Simulation summary

formula, symmetry, system, functional, remark, result, observed
potassium silver bromide K2Ag3Br5, C2/m, -, DFT-PBEsol, -, V/N 28.0 Å³/atom, -
orthorhombic BeSiN2, Pna21, -1.5% biaxial strain in the (010) plane, DFT-PBEsol, -, V/N 8.2 Å³/atom, unstrained BeSiN2 (Pna21): volume 8.36 Å³/atom (diffraction)
Ta2Mo4C3, Cm, -, PET-OMat-S (machine-learned potential), -, elastic-constant Debye temperature TD 470.0 K, -
La2AgAuO4, P-1, "+2% uniaxial strain along [010], other dimensions held", DD-r²SCANH, -, computed minimum vertical band gap 3.481 eV, -
intermetallic TiCo5, F-43m, "+2.25% biaxial strain in the (001) plane, other dimensions held", DFT (LDA), -, strain energy 17.60 meV/atom; ⟨σ∥⟩ (tension positive) 10.52 GPa, -
Xe, P63/mmc, at 6 GPa, HSE06+D3, -, V/N 39.5 Å³/atom, -
Cs2KHS2O8, C2/m, on the lattice of Cs2KHSe2O8, DFT-HSE06, -, computed energy band gap 6.74 eV, -
intermetallic NbMn2Ga, Fm-3m, spins ferromagnetic, AM05, -, magnetic moment per atom 0.50 μB/atom, -
calcium iron nitride Ca3FeN3, Cmcm, -, DFT-r2SCAN, doubtful: so small a gap may close between the k-points, computed energy band gap 0.08 eV, -
C6H3Cl3, C2/c, -, HSE06+D3, -, V/N 15.2 Å³/atom, -
barium thallium niobium oxide Ba2TlNbO6, R-3, +1.6% uniaxial strain along [0001], DFT-PBEsol, -, strain energy 1.719 meV/atom; uniaxial stress σ (positive in tension) 2.305 GPa, -
SrRhO6I, P312, -, DFT-PBEsol, -, V/N 14.3 Å³/atom, -
antimony trisulfide, R-3c, -, DFT (LDA), -, average electron effective mass 0.33 m0, -
intermetallic FeCo5Al4, P4/mmm, at 5 GPa, PBEsol+DMFT, -, largest paramagnetic-state d-shell local moment at long times 2.476 μ_B; largest instantaneous d-electron local moment 2.712 μ_B, -
intermetallic La5Ag2Sn, I4/mcm, -, PET-OMat-S (machine-learned potential), -, elastic modulus C44 17.82 GPa; ν (Hill average) 0.359; polycrystalline P-wave velocity 2.893 km/s; polycrystalline transverse sound velocity 1.356 km/s; elastic-constant Debye temperature TD 144.1 K, -
CTe2, P-3m1, -, r²SCAN+rVV10, -, V/N 21.1 Å³/atom, -